Simulation summary

Formula	Space group	System	Theory	Remark	Formation energy [eV per atom]	observed
CsF3MnO	Pbam	-	PBE+U	-	-2.5	-
AlAs2Ga5P4	P3m1	-	GGA-PBEsol	-	-0.2	-
GaInO3	R3c	-	GGA-PBEsol	-	-1.8	-
HfO6SnSr2	P4/mmm	-	r²SCAN+rVV10	doubtful: it includes the strain energy of another functional's geometry	-3.2	-
Ni7P4Pr2	Pmn2_1	-	GGA-PBE	-	-0.8	-
Li2O6SbTa	R3	-	r²SCAN	doubtful: it includes the strain energy of another functional's geometry	-2.4	-
Hf2O8SiZr	Cmmm	-	r²SCAN	-	-3.5	-
HfN8RuZr6	P2/m	-	PET-OMat-S (machine-learned potential)	-	-1.5	-
Nb3Ta	Pm-3n	-	revPBE	-	0.1	-
AsBInN	R3m	-	GGA-PBEsol	-	-0.1	-
B4CdGa	Pmmm	-	r²SCAN	-	0.5	-
AlN	F-43m	-	MACE-MPA-0 (machine-learned potential)	-	-1.5	AlN (hexagonal, P63mc): formation enthalpy -318 kJ/mol (298.15 K)
Co3Fe7NiPd3	P4mm	-	MACE-MPA-0 (machine-learned potential)	-	0.0	-
cubic lead titanate	-	-	WC	-	-2.5	PbTiO3 (P4mm): formation enthalpy -1191 kJ/mol (single crystal, 298 K, Knudsen effusion mass spectrometry with DSC heat capacities)
HgMnTe2	Cm	-	GGA-PBE	-	-0.3	-
CGe2Si2Ta	P3m1	-	TPSS	doubtful: it includes the strain energy of another functional's geometry	0.3	-
HfYZr2	P3m1	-	MACE-MPA-0 (machine-learned potential)	-	0.1	-
τ-boride B6Ni21Tm2	-	-	GGA-PBE	-	-0.4	-
MnO3Zr	R-3	-	GGA-PBEsol	-	-2.6	-
Heusler Rh2MnSn	Fm-3m	-	GGA-PBEsol	-	-0.4	-
scandium aluminate	R32	-	GGA-PBEsol	-	-3.3	-
BaCuO3Sr	C2/m	C2/m chemical order, 56% hetero-pairs	SevenNet-l3i5 (machine-learned potential)	-	-2.0	-
BiInS	P3m1	-	PET-OMAD-S (machine-learned potential)	-	-0.2	-
RuO2	Pa-3	-	GGA-PBE	doubtful: it includes the strain energy of another functional's geometry	-0.9	RuO2 (P42/mnm): formation enthalpy -72.8 kcal/mol (298 K)